Computed values

crystal  space group  functional  computed band-gap energy [eV]  experimental value
orthorhombic NaIn$_2$  Cmcm, No. 63  GGA-PBEsol  0.00  -
Mg2Ga5  I4/mmm  r²SCAN  0.00  -
trigonal La$_4$PtO$_5$  P$\bar{3}$m1, No. 164  HSE06  2.27  -
orthorhombic MgSiO$_3$  Pbcn, No. 60  HSE06  6.63  MgSiO3 (enstatite, Pbca): band gap = 8.8 eV (300 K, normal-incidence specular reflectance)
wurtzite-derived Mg$_2$PN$_3$  -  evGW0  6.07  band gap = 5.3 eV (powder, N K-edge X-ray emission and absorption spectroscopy)
trigonal CdSb$_2$O$_6$  P$\bar{3}$1m, No. 162  HSE06  3.53  band gap = 3.48 eV (powder, diffuse reflectance)
monoclinic KCuP$_2$Se$_5$  P2$_1$/c, No. 14  HSE06  2.32  -
monoclinic BaPoO$_3$  P2$_1$/m, No. 11  r2SCAN+rVV10  1.74  -